First-principles data

a Pourbaix diagram (r²SCAN, with tabulated energies of ions and oxides) gives Ti3WC4 (P63/mmc, #194) (pH: 1) a Pourbaix decomposition energy at pH 1 and 0.3 V of 1.88 eV atom⁻¹, a fraction of non-O, non-H atoms dissolved or released as gas at pH 1 and 0.3 V of 88 % and a volume ratio of oxygen-containing solid products to the parent phase at pH 1 and 0.3 V of 0.7.